crystal & symmetry & case & theory & remark & result & measured \\
\hline
akimotoite (magnesium metasilicate) & No. 148 & - & r2SCAN meta-GGA & doubtful & hole mass (harmonic mean over directions) 2.259 m_e & - \\
PtNiAl$_{3}$ & No. 156 & uniaxial strain ∥ [1$\bar{1}$00]: -0.8% & MACE-MPA-0 (machine-learned potential) & - & energy relative to the unstrained cell 0.535 meV/atom; uniaxial stress, positive in tension -1.422 GPa & - \\
Pb$_{2}$HfTiO$_{6}$ & No. 87 & - & DFT (PBE) & - & volume 13.3 Å³/atom & - \\
WMoS2Se2 & P3m1 & -2% uniaxial strain along [11-20] & r2SCAN0 & - & calculated band gap 1.57 eV & WMoS2Se2 (alloy, P63/mmc): optical gap = 1.74 eV (nanostructure, UV-Vis absorbance) \\
tetragonal tungsten trioxide & No. 129 & (001) biaxial strain, ε = -0.8% & DFT-LDA & without LO-TO splitting & top optical phonon 1092 cm-1 & - \\
ScLuAl$_{2}$O$_{6}$ & No. 121 & - & r2SCAN meta-GGA & - & mean electron mass 1.16 m_e & - \\
RuFeNiSi$_{6}$ & No. 44 & - & MACE-MPA-0 (machine-learned potential) & - & energy of formation -0.36 eV/atom & - \\
HfSnSe$_{3}$Te & No. 8 & (100) biaxial strain, ε = +1% & DFT-LDA & - & density of states within about 0.2 eV of the Fermi level 0.351 states/eV per atom & - \\
In$_{3}$Cu$_{5}$O$_{4}$ & No. 12 & at p = 5 GPa & DFT (PBE) & - & volume 15.3 Å³/atom & - \\
WCrO$_{6}$ & No. 123 & - & SCAN & - & density of states within about 0.2 eV of the Fermi level 0.392 states/eV per atom & - \\
WMoS$_{3}$Se & No. 156 & (0001) biaxial strain, ε = -2.25% & PBE+D3(BJ) & - & lattice constant a 3.110 Å; lattice constant c 12.34 Å; density 7.309 g/cm³; mean distance to the nearest neighbour 2.412 Å; shortest distance from S to its first shell of neighbours 2.391 Å; longest distance from S to its first shell of neighbours 2.392 Å & - \\
bcc indium & - & - & AM05 & - & density of states within about 0.2 eV of the Fermi level 0.462 states/eV per atom; mean Fermi velocity 15.17 10⁵ m/s; elastic constant C11 40.24 GPa; elastic constant C12 41.02 GPa; elastic constant C44 10.81 GPa & - \\